[HSE] LaMoO3 in Pnma, temperature: 300 (remark: without scattering by spins): largest principal value of the lattice thermal conductivity tensor at 300 K (HSE06, phonon BTE) = 5.65 W/(m·K), Tr(κ_L)/3 of the isotope-pure crystal at 300 K from the phonon Boltzmann equation with HSE06 = 5.39 W/(m·K), κ_ph(300 K) along a from HSE06 Boltzmann transport calculations = 5.65 W/(m·K), b-axis lattice thermal conductivity at 300 K (HSE06, phonon BTE) = 5.43 W/(m·K), κ_L along c at 300 K (HSE06, phonon BTE) = 4.93 W/(m·K)
[HSE] Mg2SiO4 in P-3m1: largest principal value of the lattice thermal conductivity tensor at 300 K (HSE06, phonon BTE) = 12.83 W/(m·K)
[HSE] Y3ScO6 in R-3, temperature: 300: largest principal value of the lattice thermal conductivity tensor at 300 K (HSE06, phonon BTE) = 12.62 W/(m·K), Tr(κ_L)/3 of the isotope-pure crystal at 300 K from the phonon Boltzmann equation with HSE06 = 12.22 W/(m·K), Γ_4ph/Γ_total of heat-carrying modes (300 K, BTE, HSE06) = 2.0 %, Λ_50 at 300 K (phonon BTE, HSE06) = 93.6 nm, κ_ph(300 K) along a from HSE06 Boltzmann transport calculations = 12.62 W/(m·K), b-axis lattice thermal conductivity at 300 K (HSE06, phonon BTE) = 12.62 W/(m·K)
[HSE] CeHf7O16 in P2, temperature: 300: largest principal value of the lattice thermal conductivity tensor at 300 K (HSE06, phonon BTE) = 8.51 W/(m·K), Tr(κ_L)/3 of the isotope-pure crystal at 300 K from the phonon Boltzmann equation with HSE06 = 7.18 W/(m·K), Γ_4ph/Γ_total of heat-carrying modes (300 K, BTE, HSE06) = 3.7 %, Λ_50 at 300 K (phonon BTE, HSE06) = 38.1 nm, κ_ph(300 K) along a from HSE06 Boltzmann transport calculations = 8.49 W/(m·K), b-axis lattice thermal conductivity at 300 K (HSE06, phonon BTE) = 4.63 W/(m·K)
[HSE] Ti2GeO6 in Pbcn, temperature: 300: largest principal value of the lattice thermal conductivity tensor at 300 K (HSE06, phonon BTE) = 8.24 W/(m·K), Tr(κ_L)/3 of the isotope-pure crystal at 300 K from the phonon Boltzmann equation with HSE06 = 7.17 W/(m·K), Γ_4ph/Γ_total of heat-carrying modes (300 K, BTE, HSE06) = 6.3 %, Λ_50 at 300 K (phonon BTE, HSE06) = 47.4 nm, κ_ph(300 K) along a from HSE06 Boltzmann transport calculations = 6.76 W/(m·K), b-axis lattice thermal conductivity at 300 K (HSE06, phonon BTE) = 6.25 W/(m·K)
[HSE] Zn2TaN3 in Cmc21: largest principal value of the lattice thermal conductivity tensor at 300 K (HSE06, phonon BTE) = 24.01 W/(m·K)
[HSE] rhombohedral LaAlO3 in R-3c, temperature: 300, grain: 20: largest principal value of the lattice thermal conductivity tensor at 300 K (HSE06, phonon BTE) = 10.56 W/(m·K), Tr(κ_L)/3 of the isotope-pure crystal at 300 K from the phonon Boltzmann equation with HSE06 = 9.00 W/(m·K), Γ_4ph/Γ_total of heat-carrying modes (300 K, BTE, HSE06) = 11.0 %, Λ_50 at 300 K (phonon BTE, HSE06) = 3.9 nm, κ_ph(300 K) along a from HSE06 Boltzmann transport calculations = 8.21 W/(m·K), b-axis lattice thermal conductivity at 300 K (HSE06, phonon BTE) = 8.21 W/(m·K); vs experiment: thermal conductivity = 9 W/(m K) (295 K)
[HSE] Ti4Ge3SiO16 in P-42m, temperature: 300: largest principal value of the lattice thermal conductivity tensor at 300 K (HSE06, phonon BTE) = 17.53 W/(m·K), Tr(κ_L)/3 of the isotope-pure crystal at 300 K from the phonon Boltzmann equation with HSE06 = 16.96 W/(m·K), Γ_4ph/Γ_total of heat-carrying modes (300 K, BTE, HSE06) = 3.3 %, Λ_50 at 300 K (phonon BTE, HSE06) = 72.5 nm, κ_ph(300 K) along a from HSE06 Boltzmann transport calculations = 17.53 W/(m·K), b-axis lattice thermal conductivity at 300 K (HSE06, phonon BTE) = 17.53 W/(m·K)
[HSE] AuGaO2 in P6_3/mmc, temperature: 300: largest principal value of the lattice thermal conductivity tensor at 300 K (HSE06, phonon BTE) = 31.43 W/(m·K), Tr(κ_L)/3 of the isotope-pure crystal at 300 K from the phonon Boltzmann equation with HSE06 = 23.78 W/(m·K), Γ_4ph/Γ_total of heat-carrying modes (300 K, BTE, HSE06) = 11.9 %, Λ_50 at 300 K (phonon BTE, HSE06) = 72.5 nm, κ_ph(300 K) along a from HSE06 Boltzmann transport calculations = 19.79 W/(m·K), b-axis lattice thermal conductivity at 300 K (HSE06, phonon BTE) = 19.79 W/(m·K)
[HSE] θ-Al2O3 in C2/m, temperature: 300, grain: 20: largest principal value of the lattice thermal conductivity tensor at 300 K (HSE06, phonon BTE) = 47.87 W/(m·K), Tr(κ_L)/3 of the isotope-pure crystal at 300 K from the phonon Boltzmann equation with HSE06 = 36.69 W/(m·K), Γ_4ph/Γ_total of heat-carrying modes (300 K, BTE, HSE06) = 3.2 %, Λ_50 at 300 K (phonon BTE, HSE06) = 49.9 nm, κ_ph(300 K) along a from HSE06 Boltzmann transport calculations = 27.36 W/(m·K), b-axis lattice thermal conductivity at 300 K (HSE06, phonon BTE) = 47.87 W/(m·K); vs experiment: Al2O3 (corundum, R-3c): thermal conductivity = 0.3 W/(cm K), or 30 W/(m K) (in the basal plane, 298 K)
[HSE] K6MgCl8 in Fm-3m, temperature: 300: largest principal value of the lattice thermal conductivity tensor at 300 K (HSE06, phonon BTE) = 0.96 W/(m·K), Tr(κ_L)/3 of the isotope-pure crystal at 300 K from the phonon Boltzmann equation with HSE06 = 0.96 W/(m·K), Γ_4ph/Γ_total of heat-carrying modes (300 K, BTE, HSE06) = 13.1 %, Λ_50 at 300 K (phonon BTE, HSE06) = 7.8 nm, κ_ph(300 K) along a from HSE06 Boltzmann transport calculations = 0.96 W/(m·K), b-axis lattice thermal conductivity at 300 K (HSE06, phonon BTE) = 0.96 W/(m·K)
[HSE] Mg2SeS in P-4m2, temperature: 300: largest principal value of the lattice thermal conductivity tensor at 300 K (HSE06, phonon BTE) = 21.34 W/(m·K), Tr(κ_L)/3 of the isotope-pure crystal at 300 K from the phonon Boltzmann equation with HSE06 = 21.10 W/(m·K), Γ_4ph/Γ_total of heat-carrying modes (300 K, BTE, HSE06) = 10.3 %, Λ_50 at 300 K (phonon BTE, HSE06) = 100.8 nm, κ_ph(300 K) along a from HSE06 Boltzmann transport calculations = 21.34 W/(m·K), b-axis lattice thermal conductivity at 300 K (HSE06, phonon BTE) = 21.34 W/(m·K)
[HSE] K2CoV2O7 in P-42_1m, temperature: 300 (remark: without scattering by spins): largest principal value of the lattice thermal conductivity tensor at 300 K (HSE06, phonon BTE) = 1.24 W/(m·K), Tr(κ_L)/3 of the isotope-pure crystal at 300 K from the phonon Boltzmann equation with HSE06 = 1.03 W/(m·K), κ_ph(300 K) along a from HSE06 Boltzmann transport calculations = 1.24 W/(m·K), b-axis lattice thermal conductivity at 300 K (HSE06, phonon BTE) = 1.24 W/(m·K), κ_L along c at 300 K (HSE06, phonon BTE) = 0.60 W/(m·K)
[HSE] Ba4Lu4HfO12 in P-3, temperature: 300: largest principal value of the lattice thermal conductivity tensor at 300 K (HSE06, phonon BTE) = 3.75 W/(m·K), Tr(κ_L)/3 of the isotope-pure crystal at 300 K from the phonon Boltzmann equation with HSE06 = 3.66 W/(m·K), Γ_4ph/Γ_total of heat-carrying modes (300 K, BTE, HSE06) = 7.2 %, Λ_50 at 300 K (phonon BTE, HSE06) = 65.8 nm, κ_ph(300 K) along a from HSE06 Boltzmann transport calculations = 3.75 W/(m·K), b-axis lattice thermal conductivity at 300 K (HSE06, phonon BTE) = 3.75 W/(m·K)
[HSE] Zn3Al2Ge3P8 in P-4, temperature: 300: largest principal value of the lattice thermal conductivity tensor at 300 K (HSE06, phonon BTE) = 30.18 W/(m·K), Tr(κ_L)/3 of the isotope-pure crystal at 300 K from the phonon Boltzmann equation with HSE06 = 30.44 W/(m·K), Γ_4ph/Γ_total of heat-carrying modes (300 K, BTE, HSE06) = 6.2 %, Λ_50 at 300 K (phonon BTE, HSE06) = 442.9 nm, κ_ph(300 K) along a from HSE06 Boltzmann transport calculations = 30.18 W/(m·K), b-axis lattice thermal conductivity at 300 K (HSE06, phonon BTE) = 30.18 W/(m·K)
[HSE] Ge3SiO8 in Cmmm, temperature: 300: largest principal value of the lattice thermal conductivity tensor at 300 K (HSE06, phonon BTE) = 48.08 W/(m·K), Tr(κ_L)/3 of the isotope-pure crystal at 300 K from the phonon Boltzmann equation with HSE06 = 41.57 W/(m·K), Γ_4ph/Γ_total of heat-carrying modes (300 K, BTE, HSE06) = 2.2 %, Λ_50 at 300 K (phonon BTE, HSE06) = 71.2 nm, κ_ph(300 K) along a from HSE06 Boltzmann transport calculations = 37.22 W/(m·K), b-axis lattice thermal conductivity at 300 K (HSE06, phonon BTE) = 33.98 W/(m·K)